DFT results

Within DFT (r2SCAN), rhombohedral SrLa₂Co (R3̄m) is found to have a bulk modulus B of 22 GPa. cubic Tl₃Co(NO₂)₆ (Fm3̄) was studied in r²SCAN+U, where its bulk modulus B equals 27 GPa. monoclinic SrMg₁₁Zn (C2/m) was studied in DFT (r2SCAN), where its bulk modulus B equals 38 GPa. Within r²SCAN+rVV10, Sr2SnS3 (Immm) is found to have a bulk modulus B of 56 GPa. rhombohedral Ba₄CaLa₃Te₈ (R3̄m) was studied in r²SCAN+rVV10, where its bulk modulus B equals 43 GPa. hexagonal Sc₃Ag₃Ge₂Si (P6̄2m) was studied in DFT (r2SCAN), where its bulk modulus B equals 105 GPa. Within DFT (r2SCAN), tetragonal Nb₄SiBi₂ (I4/mcm) is found to have a bulk modulus B of 119 GPa. Within DFT (r2SCAN), hexagonal EuAuP (P6₃/mmc) is found to have a bulk modulus B of 77 GPa. Within DFT (r2SCAN), BaMgSi (P4/nmm) is found to have a bulk modulus B of 36 GPa. orthorhombic MnSbSe₃ (Pnma) was studied in r²SCAN+rVV10, where its bulk modulus B equals 39 GPa. MgNiIn2 (Cmcm) was studied in DFT (r2SCAN), where its bulk modulus B equals 77 GPa. monoclinic Fe₃Cr₂Si₃O₁₂ (Cc) was studied in r²SCAN+U, where its bulk modulus B equals 169 GPa. Within DFT (r2SCAN), tetragonal CaMg₂In₄ (I4/mmm) is found to have a bulk modulus B of 44 GPa. Within r²SCAN+rVV10, monoclinic BaCuCrTe₃ (P2₁/m) is found to have a bulk modulus B of 42 GPa. Within DFT (r2SCAN), MoRu3 (P-6m2) is found to have a bulk modulus B of 315 GPa. tetragonal La₃Ni₄P₄O₂ (I4/mmm) was studied in DFT (r2SCAN), where its bulk modulus B equals 105 GPa. cubic V₆CrGa (Pm3̄) was studied in DFT (r2SCAN), where its bulk modulus B equals 171 GPa. Within DFT (r2SCAN), cubic MoZn₇ (Fm3̄m) is found to have a bulk modulus B of 118 GPa. tetragonal CaCoSn (P4/nmm) was studied in r²SCAN+rVV10, where its bulk modulus B equals 55 GPa. CaMg2 (Fd-3m) was studied in DFT (r2SCAN), where its bulk modulus B equals 32 GPa. Measurements on CaMg2 (P63/mmc) find a bulk modulus of 31.5 GPa (single crystal, Hill average of measured single-crystal elastic constants). Within DFT (r2SCAN), rhombohedral CaHfAs₂ (R3̄m) is found to have a bulk modulus B of 78 GPa. Within DFT (r2SCAN), monoclinic Sr₂PdSnO₆ (P2₁/c) is found to have a bulk modulus B of 159 GPa. trigonal CaTaSbO₆ (P3̄1c) was studied in DFT (r2SCAN), where its bulk modulus B equals 109 GPa. MgTi3Co4 (R-3m) was studied in DFT (r2SCAN), where its bulk modulus B equals 145 GPa. Within DFT (r2SCAN), hexagonal La₃Pt₂AuIn₃ (P6̄2m) is found to have a bulk modulus B of 88 GPa. Within DFT (r2SCAN), tetragonal ScTiAs (P4/nmm) is found to have a bulk modulus B of 115 GPa. monoclinic Fe₂As₃S (Pm) was studied in DFT (r2SCAN), where its bulk modulus B equals 120 GPa. rhombohedral CaGa₂I₆ (R3) was studied in r²SCAN+rVV10, where its bulk modulus B equals 11 GPa. tetragonal Cd₂SnSiAs₄ (I4̄) was studied in r²SCAN+rVV10, where its bulk modulus B equals 64 GPa. Within r²SCAN+rVV10, orthorhombic LaY₂Se₃ (Immm) is found to have a bulk modulus B of 83 GPa. Within r²SCAN+rVV10, tetragonal V₂Se (P4/nmm) is found to have a bulk modulus B of 76 GPa. Within DFT (r2SCAN), tetragonal Sc₂TiPt₉ (P4/mmm) is found to have a bulk modulus B of 231 GPa.